Computed values

r2SCANh gives Ag₂GaBO₄ (#82) a computed E_g^dir of 2.17 eV, a computed fundamental gap including spin–orbit effects of 1.75 eV, a D_calc of 6.70 g/cm3 and a decomposition energy ΔE_d (compound minus competing phases) of 68 meV atom⁻¹. DFT (r2SCAN) gives Co₂AlTe (#139) a net magnetic moment μ of 0.00 μB per atom. DFT (r2SCAN) predicts that ScZr₄Co₂Ni₃Sn₅ (#5) has a maximum on-site magnetic moment of 1.45 μB, a volume magnetization μ_0M of 0.00 T, an unsigned degree of spin polarisation at E_F of 0.00 % and a ferromagnetic stabilization energy relative to the lowest competing magnetic order of -8 meV per magnetic atom. r2SCAN+D4 gives ScHfAsS2 (R-3m) a D_calc of 5.43 g/cm3 and a decomposition energy ΔE_d (compound minus competing phases) of 78 meV atom⁻¹. DFT (r2SCAN) predicts that BaLa9Ge2S8 (P4/nmm) has a bulk modulus B_0 of 71 GPa. r2SCAN+rVV10 gives Va_{Cd}× in CdAl₃SnAs₅ (#1) a total magnetic moment change ΔM upon vacancy formation of 0.83 μB. DFT (r2SCAN) gives ordered In₁.₅Ga₀.₅S₃ (#141) a bulk modulus B_0 of 60 GPa. DFT (r2SCAN) gives the (01-11) surface of CsSc2ThTe2 (P-3m1) a surface formation energy of 0.03 J/m². r2SCAN+rVV10 predicts that Va_{Zn}× in Zn₂Sb₆Te₄Se₅S₂ (#164) (Zn-rich) has a ΔE_f of 2.86 eV. DFT (r2SCAN) predicts that BaAgP (#194) has a modulus of rigidity (G) of 36 GPa and a Young's modulus of 88 GPa. DFT (r2SCAN) predicts that the (010) face of Ca₂NiSi₃ (#69) (no spin) has a WF of 1.93 eV. r2SCAN+U+rVV10 gives CuMgTeSe₃O₁₀ (#2) a D_calc of 4.69 g/cm3 and a decomposition energy ΔE_d (compound minus competing phases) of 35 meV atom⁻¹. DFT (r2SCAN) predicts that RaHfN2 (Pbca) has a D_calc of 8.96 g/cm3, a decomposition energy ΔE_d (compound minus competing phases) of 42 meV atom⁻¹ and a cohesion energy of 5.77 eV per atom. HSE06+D3 predicts that a neutral S vacancy in 2H-SnS2 (P-3m1) (S-rich) has a ΔE_f of 2.42 eV. DFT (r2SCAN) predicts that the (001) face of Ta₂VB₄ (#71) has a surface formation energy of 3.76 J/m². DFT (r2SCAN) predicts that ScTiN₂ (#129) has a modulus of rigidity (G) of 189 GPa and a Young's modulus of 451 GPa. r2SCAN+rVV10 gives ZrGe₈Si₃Se₂₄ (#1) a decomposition energy ΔE_d (compound minus competing phases) of 40 meV atom⁻¹. DFT (r2SCAN) predicts that LaCo₅Si₃ (#63) has a lowest antisite pair formation energy of 1.81 eV. r2SCAN+rVV10 gives Na₆BiS₂ (#164) an enthalpy of formation of -0.92 eV per atom. DFT (r2SCAN) predicts that Sr2Hf3Te2 (I4/mmm) has a surface energy γ of the lowest-energy face in its most stable termination of 0.34 J/m² and a work function Φ for the most stable facet and termination of 2.47 eV. r2SCAN+U predicts that CaCdCo6F16 (I422) has a maximum on-site magnetic moment of 2.72 μB, a volume magnetization μ_0M of 0.26 T and a ferromagnetic stabilization energy relative to the lowest competing magnetic order of -9 meV per magnetic atom. DFT (r2SCAN) predicts that ThCr2Si2-type PrCo₂P₂ has a D_calc of 6.91 g/cm3, a decomposition energy ΔE_d (compound minus competing phases) of 1 meV atom⁻¹ and a N(E_F) of 0.47 per eV per atom. r2SCAN+rVV10 gives CsLiLa₂Th₅Sb₈ (#156) an enthalpy of formation of -1.12 eV per atom. r2SCAN+U predicts that MnHfO₃ (#161) has a modulus of rigidity (G) of 83 GPa and a Young's modulus of 217 GPa. derived from HSE06, and from the study of self-trapping (r2SCAN, with the carrier's self-interaction removed), with any spin-orbit correction predicts that K15Ga15O28(NH2)F3 (P1) has a computed separation of the self-trapped hole level from the CBM (any SOC correction included in the gap) of 1.91 eV. DFT (r2SCAN) gives Sc₁₇Mo₃TcO₃₅F (#1) a decomposition energy ΔE_d (compound minus competing phases) of 36 meV atom⁻¹ and a cohesion energy of 6.76 eV per atom. DFT (r2SCAN) predicts that Na₈GdGa₆Ge₅O₂₄(CH₄)(BH₄) (#3) (remark: the magnetic order is undecided) has a net magnetic moment μ of 0.13 μB per atom. In the lab, KVO3 (Pbcm) shows a band gap of 3.1 eV (powder, 295 K, diffuse reflectance). hybrid DFT (HSE06) predicts that KVO₃ (#57) has a computed energy gap of 4.65 eV. DFT (r2SCAN) gives IrPd₂Al₂Pb (#139) a net magnetic moment μ of 0.00 μB per atom. r2SCAN+D4 predicts that ZrTe5 (Cmcm) has a bulk modulus B_0 of 23 GPa. DFT (r2SCAN) gives Nb₂MoGe (#131) an enthalpy of formation of -0.33 eV per atom. r2SCAN+rVV10 gives the (011̄2) face of BaCO₃ (#160) (remark: may be polar) a surface formation energy of 0.71 J/m².